crystal	space group	case	method	remark	result	experimental value
Sn	Pm-3m	-	WC	-	avg. Fermi velocity vF 13.42 10⁵ m/s	-
rock-salt EuS	#225	+1.6% uniaxial strain along [111], other dimensions held	DFT-PBE	-	avg. Fermi velocity vF 1.423 10⁵ m/s; highest spin moment of any atom 6.571 Bohr magnetons; E_strained − E_unstrained 1.283 meV atom⁻¹; uniaxial stress (+ tensile, − compressive) 1.423 GPa	-
RuPtPdNi	Pmmm	+3% shear strain between [001] and [010]	PW91	doubtful	avg. Fermi velocity vF 2.822 10⁵ m/s	-
Nb-Al compound NbAl2	#225	-	DFT-PBE	-	avg. Fermi velocity vF 3.732 10⁵ m/s	-
1T-PtSe2	#164	-	DFT (r2SCAN)	doubtful	avg. Fermi velocity vF 3.662 10⁵ m/s	-
B2 AuCd	-	-	PW91	doubtful	avg. Fermi velocity vF 15.38 10⁵ m/s	-
Ti-Ta-Ru compound TiTaRu2	#123	+1% biaxial strain in the (001) plane	DFT-PBE	-	avg. Fermi velocity vF 3.013 10⁵ m/s	-
GaAgOS	#156	-	BLYP	doubtful	avg. Fermi velocity vF 2.483 10⁵ m/s	-
Ag-In compound AgIn	#156	+0.8% uniaxial strain along [0001]	DFT (r2SCAN)	-	avg. Fermi velocity vF 9.910 10⁵ m/s; E_strained − E_unstrained 0.371 meV atom⁻¹; uniaxial stress (+ tensile, − compressive) 0.582 GPa	-
Ag-In-Sn compound Ag2InSn	#187	+1.5% uniaxial strain along [0001]	DFT (r2SCAN)	doubtful	avg. Fermi velocity vF 9.803 10⁵ m/s	-
copper tin oxide (CuSnO2)	#99	-2.4% biaxial strain in the (001) plane	DFT (LDA)	-	avg. Fermi velocity vF 4.411 10⁵ m/s	-
Ag	-	-	PBE+D3(BJ)	-	avg. Fermi velocity vF 14.27 10⁵ m/s; Hill-averaged shear modulus GH 37.49 GPa; VRH-averaged elastic modulus E 101.3 GPa; Poisson's ratio (Hill) 0.352; longitudinal wave velocity of the polycrystalline aggregate 3.927 km s⁻¹; shear sound speed (polycrystalline) 1.878 km s⁻¹	shear modulus 29 GPa (fcc), Young's modulus 76 GPa (fcc, annealed), Poisson's ratio 0.369 (300 K), longitudinal speed of sound 3650 m/s, or 3.65 km/s (298 K), transverse speed of sound 1.677 km/s (298 K)
Cu-Sc compound CuSc	#63	-	DFT-PBEsol	doubtful	avg. Fermi velocity vF 2.586 10⁵ m/s	-
NaGaOTe	R3m	at 2 GPa	AM05	doubtful	avg. Fermi velocity vF 4.567 10⁵ m/s	-
Se	Pbam	-	PBE+D3(BJ)	doubtful	avg. Fermi velocity vF 11.15 10⁵ m/s	-
AlCu	Pmmn	-	RPBE	doubtful	avg. Fermi velocity vF 8.063 10⁵ m/s	-
L12 Ni3Fe	#221	-	optB88-vdW	doubtful	avg. Fermi velocity vF 2.951 10⁵ m/s	-
Mg-Tl-Cd compound Mg2TlCd	#216	-	DFT-PBEsol	doubtful	avg. Fermi velocity vF 11.69 10⁵ m/s	-
In2NP	P-6m2	-	PBE+D3	-	avg. Fermi velocity vF 2.289 10⁵ m/s	-
vanadium molybdenum nitride (VMoN2)	#123	at 9 GPa	DFT-PBEsol	doubtful	avg. Fermi velocity vF 4.055 10⁵ m/s; highest spin moment of any atom 0.311 Bohr magnetons	-
L11 CuPt	#166	+0.5% biaxial strain in the (0001) plane	DFT-PBE	-	avg. Fermi velocity vF 7.116 10⁵ m/s; E_strained − E_unstrained 0.707 meV atom⁻¹; average in-plane normal stress (+ tensile, − compressive) 1.780 GPa	-
lithium copper fluoride (LiCuF2)	#123	-	DFT-PBEsol	-	avg. Fermi velocity vF 2.098 10⁵ m/s	-
zirconium nitride (ZrN)	#194	-	SCAN	doubtful	avg. Fermi velocity vF 4.702 10⁵ m/s	-
Mn-Ni compound MnNi3	#221	+1.6% biaxial strain in the (110) plane	DFT (LDA)	-	avg. Fermi velocity vF 1.917 10⁵ m/s; electron spin polarization in an energy window around EF 18.37 %; highest spin moment of any atom 2.773 Bohr magnetons; E_strained − E_unstrained 7.111 meV atom⁻¹; average in-plane normal stress (+ tensile, − compressive) 6.875 GPa	unstrained MnNi3 (Pm-3m): ordered moment 3.18 μB (powder, for Mn, ordered, W = 0.905, neutron diffraction)